Calculations on GaBPSb in P3m1 with PBEsol (remark: without LO-TO splitting) yield a top zone-centre optical mode of 669 cm⁻¹. When unstrained C (P63/mmc) is measured, the volume is 8.82 Å³/atom (diffraction). Calculations on graphite (C) in P63/mmc (+1% biaxial strain in the (0001) plane) with optB88-vdW yield a cell volume per atom of 9 Å³/atom. Calculations on NaZnAs in P4/nmm (-1.5% biaxial strain in the (001) plane) with PBEsol yield a strain along the (001) plane normal of 0.951 %. Measurements on CdTe (F-43m) find a volume of 34.01 Å³/atom (diffraction). With AM05, we obtain for rock-salt CdTe in #225 a cell volume per atom of 27 Å³/atom. With TPSS, we obtain for WAlN2 in #156 an electronic density of states near the Fermi level (within about 0.2 eV) of 0.674 states/eV per atom and a Fermi-surface average of v_F of 2.402 10⁵ m/s. With PBEsol, we obtain for Mo2AsSb in #187 an enthalpy of formation of 0.0 eV atom⁻¹. Calculations on bcc Ag with PBE yield a Fermi-surface average of v_F of 13.96 10⁵ m/s and an energy relative to fcc of 23.21 meV/atom. In experiments on BN (phase not stated), the band gap is 6.0 eV. Calculations on BN in Fmm2 with r2SCAN+rVV10 yield a calculated band gap E_g of 3.9 eV.